In2Al2NSb3 (space group Amm2) by PET-OMAD-S (machine-learned potential) => mean atomic volume 27.1 Å³ per atom
gadolinium copper oxide (GdCuO2) (space group P63/mmc), at 3 GPa by PET-OMat-S (machine-learned potential) => lowest zone-center optical phonon frequency (negative if imaginary) 40.71 cm^-1
fct FePt, at 3 GPa by r2SCAN meta-GGA => cell parameter a 2.718 Å, lattice constant c 3.717 Å, density 15.17 g/cm^3, ⟨d_NN⟩ 2.674 Å, shortest Fe nearest-neighbour distance 2.674 Å, first-shell Fe bond distance (max.) 2.718 Å [lab value: FePt (P4/mmm) at ambient pressure: a = 2.722, c = 3.7 Å; FePt (tetraferroplatinum, tetragonal, P4/mmm) at ambient pressure: density 15.16 g/cm³]
Zn2Sn2As3Sb (space group C2), -2.4% biaxial strain in the (001) plane, other dimensions held by HISS => calculated energy band gap 1.04 eV
PbZn3Se3Te (space group R3m) by HSE06 hybrid DFT => calculated energy band gap 0.69 eV
mercury zinc cadmium selenide (HgZnCdSe3) (space group Cc) by PET-OMat-S (machine-learned potential) => bulk elastic modulus 46 GPa
barium cadmium oxide (BaCd2O3) (space group P-3m1) by optPBE-vdW => lowest zone-center optical phonon frequency (negative if imaginary) 63.93 cm^-1
SrAg2SiS4 (space group I222), on the lattice of BaAg2SiS4 by r2SCAN meta-GGA => lowest zone-center optical phonon frequency (negative if imaginary) 44.56 cm^-1, average high-frequency dielectric constant 5.487, static refractive index n(0) averaged over directions 2.342
MgCdC2N4 (space group R-3m), 1 + 1 superlattice by vdW-DF => bulk elastic modulus 87 GPa
LuSbBr6 (space group C2) by PBEsol+D3(BJ) => enthalpy of formation -1.71 eV/atom
LiRbKAs (space group F-43m) by AM05 => lowest zone-center optical phonon frequency (negative if imaginary) -83.34 cm^-1
rubidium lithium vanadium oxide (RbLi2VO4) (space group I-42m), on the lattice of KLi2VO4 by DFT (PBEsol) => lowest zone-center optical phonon frequency (negative if imaginary) 116.8 cm^-1, average high-frequency dielectric constant 3.390, static refractive index n(0) averaged over directions 1.841, optical birefringence (extraordinary minus ordinary) 0.050
lanthanum palladium germanide (La2PdGe) (space group Amm2) by DFT (PBEsol) => enthalpy of formation -0.81 eV/atom
α-Ta2C (space group P-3m1) by MS-PBEl => mean atomic volume 13.7 Å³ per atom [lab value: volume 13.77 Å³/atom (293 K, diffraction)]
WNbCSn (space group P-3m1) by r2SCAN meta-GGA => calculated energy band gap 0.00 eV
KNaIn2I3Br (space group Pm) by TASK => effective mass of electrons 0.86 m_0
hawleyite (CdS) by SCAN+rVV10 => calculated energy band gap 1.46 eV [lab value: band gap 2.4 eV (zincblende, 300 K, direct)]
strontium calcium sulfide (SrCaS6) (space group P-4) by DFT (PBEsol) => effective mass of electrons 0.51 m_0
Sr4OSe3 (space group Pmmm) by DFT (PBEsol) => lowest zone-center optical phonon frequency (negative if imaginary) -133.2 cm^-1, average high-frequency dielectric constant 5.256, static refractive index n(0) averaged over directions 2.293
mercury gallium bromide (HgGaBr4) (space group P-1) by HSE06+D3(BJ) => calculated energy band gap 3.42 eV
KCu2As2 (space group I4/mmm) by PET-OMat-S (machine-learned potential) => bulk elastic modulus 57 GPa
NiPtAs2 (space group P-3m1) by DFT (PBEsol) (remark: without LO-TO splitting) => maximum zone-center phonon frequency (no LO-TO splitting) 261 cm^-1
AsF3 (space group Pna21) by PBEsol+D3 => mean atomic volume 13.8 Å³ per atom
Ta2HfSi2C5 (space group P3m1) by r2SCAN meta-GGA => mean atomic volume 12.9 Å³ per atom
Lu-Co-In compound LuCoIn5 (space group P4/mmm) by r2SCAN+rVV10 => mean atomic volume 21.2 Å³ per atom
cesium potassium cerium chloride (CsK2CeCl6) (space group R3) by MACE-MPA-0 (machine-learned potential) => enthalpy of formation -2.22 eV/atom
CdPbGeO4 (space group Pmc21) by DFT (PBEsol) => mean atomic volume 13.8 Å³ per atom
scandium gallium nitride (Sc2GaN3) (space group I4/mmm), at 3 GPa by DFT (PBEsol) => calculated energy band gap 0.29 eV
scandium cobalt carbide (ScCoC2) (space group Amm2) by HSE06 hybrid DFT => electronic density of states near the Fermi level (within about 0.4 eV) 0.217 states/eV per atom
orthorhombic SrCuO2 by PET-MAD-S 1.6 (machine-learned potential) (remark: without LO-TO splitting) => maximum zone-center phonon frequency (no LO-TO splitting) 571 cm^-1 [lab value: highest zone-centre phonon 580 cm⁻¹ (single crystal, polarized far-infrared reflectivity fit)]
chalcopyrite AgGaS2 by AM05 => calculated energy band gap 1.06 eV [lab value: band gap 2.73 eV (chalcopyrite, 300 K)]
potassium silver oxide (KAgO2) (space group Pmmm) by SCAN => mean atomic volume 15.5 Å³ per atom